{"formula": "TiO2-II", "sg": "Pbcn", "case": "+2.4% biaxial strain in the (010) plane", "experiment": "unstrained TiO2 (anatase, I41/amd): smallest direct gap = 3.5 eV", "xc": "RPBE", "theoretical smallest direct gap [eV]": 2.361}
{"formula": "trigonal HfW₄NbC₆", "sg": "P3m1, trigonal", "xc": "r²SCAN", "density of states within about 0.4 eV of the Fermi level [states/eV per atom]": 0.384}
{"formula": "orthorhombic Sb₃InO₄Se₂", "sg": "Amm2, orthorhombic", "xc": "PET-OMat-S (machine-learned potential)", "volume [Å³/atom]": 17.3}
{"formula": "B2 ScPt", "experiment": "volume = 17.48 Å³/atom (diffraction)", "xc": "MS2", "volume [Å³/atom]": 17.6}